Calculated properties

DFT (r2SCAN) run on titanium palladium gallium boride (Ti3Pd3Ga2B) [Amm2, no. 38] (remark: doubtful: it includes the strain energy of another functional's geometry) finished: enthalpy of formation = -0.50 eV/atom
r²SCAN+rVV10 run on tantalum aluminum carbide (Ta5AlC6) [Pmmm, no. 47] (remark: doubtful: it includes the strain energy of another functional's geometry) finished: enthalpy of formation = -0.59 eV/atom
LAK run on tin lead germanide (SnPbGe2) [P-4m2, no. 115] finished: enthalpy of formation = 0.13 eV/atom
DFT-PBE run on intermetallic Mg2Pr3NiSn4 [Cmcm, no. 63] finished: enthalpy of formation = -0.54 eV/atom
SevenNet-l3i5 (machine-learned potential) run on Pt5InP [P4/mmm] finished: enthalpy of formation = -0.45 eV/atom
DFT-PBE run on ordered PbZr0.5Ti0.5O3 [P4/mmm, no. 123] finished: enthalpy of formation = -2.33 eV/atom
PBE+D3(BJ) run on ordered In0.5Ga0.5S0.5Se0.5 [P-6m2, no. 187] finished: enthalpy of formation = -0.54 eV/atom
AM05 run on sodium palladium selenide (Na2Pd3Se4) [Fddd, no. 70] (remark: doubtful: it includes the strain energy of another functional's geometry) finished: enthalpy of formation = -0.57 eV/atom
PBE+D3(BJ) run on niobium platinum selenide (NbPt3Se8) [P2/m, no. 10] finished: enthalpy of formation = -0.40 eV/atom
DFT (r2SCAN) run on intermetallic Co4HfAl3 [Im-3m, no. 229] finished: enthalpy of formation = -0.46 eV/atom
DFT-PBEsol run on niobium vanadium molybdenum oxide (NbVMoO8) [Cm, no. 8] finished: enthalpy of formation = -2.31 eV/atom
DFT-PBEsol run on ZrAg5 [F-43m] finished: enthalpy of formation = 0.06 eV/atom
TPSS run on Zr6AlSiC4 [P-6m2, no. 187] (remark: doubtful: it includes the strain energy of another functional's geometry) finished: enthalpy of formation = -0.92 eV/atom
SevenNet-l3i5 (machine-learned potential) run on NaBe2BO3F2 [R32, no. 155] finished: enthalpy of formation = -2.80 eV/atom
LAK run on Pb4C3Ge [P3m1, no. 156] (remark: doubtful: it includes the strain energy of another functional's geometry) finished: enthalpy of formation = 1.28 eV/atom
DFT (LDA) run on TiMoS2Se2 [P-6m2, no. 187] (remark: doubtful: it includes the strain energy of another functional's geometry) finished: enthalpy of formation = -1.02 eV/atom
MS2 run on In4Ga3P7 [R3m] (remark: doubtful: it includes the strain energy of another functional's geometry) finished: enthalpy of formation = -0.26 eV/atom
DFT (LDA) run on vanadium tungsten nitride (VWN2) [P-6m2, no. 187] (remark: doubtful: it includes the strain energy of another functional's geometry) finished: enthalpy of formation = -1.10 eV/atom
DFT-PBE run on intermetallic ZrFePd [Imma, no. 74] finished: enthalpy of formation = -0.34 eV/atom
PET-MAD-S 1.6+D3(BJ) (machine-learned potential) run on ordered In0.5Ga0.25Al0.25P [Cm, no. 8] finished: enthalpy of formation = -0.47 eV/atom
DFT (LDA) run on HfZrSiGeO8 [I-4m2] finished: enthalpy of formation = -3.29 eV/atom
PBE+D3(BJ) run on Zr2P3I3 [Pm, no. 6] finished: enthalpy of formation = -0.65 eV/atom
PW91 run on HgZnSiS4 [I-4, no. 82] finished: enthalpy of formation = -0.58 eV/atom
r²SCAN+D3(BJ) run on WTaSSe3 [P3m1, no. 156] finished: enthalpy of formation = -0.85 eV/atom
DFT-PBEsol run on BAlAsSb [Pmm2, no. 25] (remark: doubtful: it includes the strain energy of another functional's geometry) finished: enthalpy of formation = 0.19 eV/atom
MACE-MPA-0 (machine-learned potential) run on PbHgSTe [R3m] finished: enthalpy of formation = -0.16 eV/atom
PET-OMAD-S (machine-learned potential) run on Ga7P4As3 [Cm] finished: enthalpy of formation = -0.36 eV/atom
DFT (r2SCAN) run on Al6O [R-3m] finished: enthalpy of formation = -0.52 eV/atom
PET-OMAD-S (machine-learned potential) run on rock-salt scandium phosphide [Fm-3m, no. 225] finished: enthalpy of formation = -1.55 eV/atom [experimental value: formation enthalpy = -343 kJ/mol (298 K, Knudsen effusion at 1767-2209 K)]
BLYP run on NaLaIrO4 [I4mm] (remark: doubtful: it includes the strain energy of another functional's geometry) finished: enthalpy of formation = -1.96 eV/atom
r²SCAN+rVV10 run on indium gallium aluminum nitride (In2Ga3AlN6) [P3m1, no. 156] finished: enthalpy of formation = -0.60 eV/atom
DFT-PBE run on ordered SnPbSe1.5Te0.5 [Pmmm, no. 47] finished: enthalpy of formation = -0.45 eV/atom